First-principles data

* Ag2 O3 Si1 (P212121, #19): HSE06 hybrid DFT calculated least direct gap 2.02 eV
* orthorhombic HoAlO3: r2SCANh (remark: 4f levels left out) calculated least direct gap 7.51 eV
* B4 MgSe: r2SCAN meta-GGA calculated least direct gap 3.35 eV [lab value: MgSe (zincblende, F-43m): band gap = 4.0 eV]
* Cs1 Li6 Nb1 O6 (R-3m, #166): HSE06 hybrid DFT calculated least direct gap 5.57 eV, density 4.12 g/cm³, energy above competing phases 30 meV/atom
* K2VS2F (P2/m): HSE06 hybrid DFT calculated least direct gap 2.06 eV
* Cu2MgSnTe4 (I-4): HSE06 hybrid DFT calculated least direct gap 0.80 eV
* Zn2GeO4 (Imma): HSE06 hybrid DFT calculated least direct gap 3.42 eV, calculated band gap with spin-orbit coupling 3.23 eV, density 6.06 g/cm³, energy above competing phases 52 meV/atom [lab value: Zn2GeO4 (R-3): band gap = 4.9 eV (300 K); Zn2GeO4 (hexagonal, R-3): density = 4.82 g/cm³; Zn2GeO4 (willemite, R-3): band gap = 4.6 eV]
* O5 Pa1 V1 (Pbcm, #57): HSE06 hybrid DFT calculated least direct gap 3.15 eV
* sulvanite Cu3NbS4 (P-43m, #215): HSE06 hybrid DFT calculated least direct gap 3.12 eV
* Fe4 O9 Ti2 (P1, #1): r2SCAN+U calculated least direct gap 1.45 eV
* Li3 Tb1 Te3 (R-3, #148): HSE06 hybrid DFT (remark: 4f levels left out) calculated least direct gap 2.97 eV, calculated band gap with spin-orbit coupling 2.27 eV
* Sr4SiP4 (P-43n): HSE06 hybrid DFT calculated least direct gap 2.00 eV, calculated band gap with spin-orbit coupling 1.98 eV
* Sr4Ti3O10 (I4/mmm): HSE06 hybrid DFT calculated least direct gap 3.71 eV, calculated band gap with spin-orbit coupling 3.36 eV [lab value: Sr4Ti3O10 (I4/mmm): band gap = 3.39 eV (film, 49.3 nm, in the basal plane, ellipsometry and reflectivity)]
* LaTeI (Pmmn): HSE06 hybrid DFT calculated least direct gap 2.65 eV
* MgZr4O9 (C2/m): HSE06 hybrid DFT calculated least direct gap 5.37 eV, calculated band gap with spin-orbit coupling 5.31 eV
* Al1 Cu1 S4 Zn2 (I-4, #82): HSE06 hybrid DFT calculated least direct gap 3.05 eV
* β-ZrMo2O8: HSE06 hybrid DFT calculated least direct gap 4.53 eV, calculated band gap with spin-orbit coupling 4.40 eV, density 4.74 g/cm³, energy above competing phases 38 meV/atom [lab value: density = 4.771 g/cm³ (monoclinic, powder, X-ray density, X-ray diffraction)]
* Be1 Li1 P1 (P4/nmm, #129): HSE06 hybrid DFT calculated least direct gap 2.23 eV, density 2.02 g/cm³, energy above competing phases -131 meV/atom [lab value: density = 1.98 g/cm³ (anti-PbFCl type)]
* Al1 Cd1 S1 Sb1 (R3m, #160): HSE06 hybrid DFT calculated least direct gap 1.05 eV
* åkermanite-type Sr2CoSi2O7: r2SCAN+U calculated least direct gap 3.76 eV, calculated band gap with spin-orbit coupling 3.68 eV
* Ag1 Ga2 Na1 O4 (P-3m1, #164): HSE06 hybrid DFT calculated least direct gap 4.08 eV
* O5 P1 Re1 (C2/c, #15): r2SCAN meta-GGA calculated least direct gap 0.33 eV
* cubic HfV2O7 (Pa-3, #205): HSE06 hybrid DFT calculated least direct gap 4.28 eV, density 3.74 g/cm³, energy above competing phases -81 meV/atom
* Al4 Ge1 Sb2 Te1 (I-42m, #121): HSE06 hybrid DFT calculated least direct gap 1.58 eV
* K4(C4H4O6)2·H2O (C2, #5): HSE06 hybrid DFT calculated least direct gap 6.37 eV
* Lu1 Mo1 O4 (P-1, #2): HSE06 hybrid DFT calculated least direct gap 2.05 eV, calculated band gap with spin-orbit coupling 1.96 eV
* ordered Cd0.2Zn0.8S (P3m1, #156): HSE06 hybrid DFT calculated least direct gap 2.57 eV, calculated band gap with spin-orbit coupling 2.54 eV [lab value: Cd0.2Zn0.8S (alloy, F-43m): band gap = 3.25 eV (film, 190 nm, optical absorption)]
* BaAgBiSe3 (P21/m): HSE06 hybrid DFT calculated least direct gap 1.55 eV, density 6.55 g/cm³, energy above competing phases 5 meV/atom
* monoclinic Sr2ScSbO6: HSE06 hybrid DFT calculated least direct gap 5.80 eV, calculated band gap with spin-orbit coupling 5.79 eV, density 5.61 g/cm³, energy above competing phases -83 meV/atom [lab value: Sr2ScSbO6 (tetragonal): density = 5.49 g/cm³]
* Ag2 O3 Ti1 (C2/c, #15): HSE06 hybrid DFT calculated least direct gap 2.70 eV
* wolframite-type InVO4 (P2/c): HSE06 hybrid DFT calculated least direct gap 3.04 eV
* defect chalcopyrite CdGa2S4: HSE06 hybrid DFT calculated least direct gap 3.30 eV, calculated band gap with spin-orbit coupling 3.28 eV [lab value: smallest direct gap = 3.25 eV (thiogallate, 300 K, forbidden transition, optical), band gap = 3.44 eV (defect chalcopyrite, 298 K)]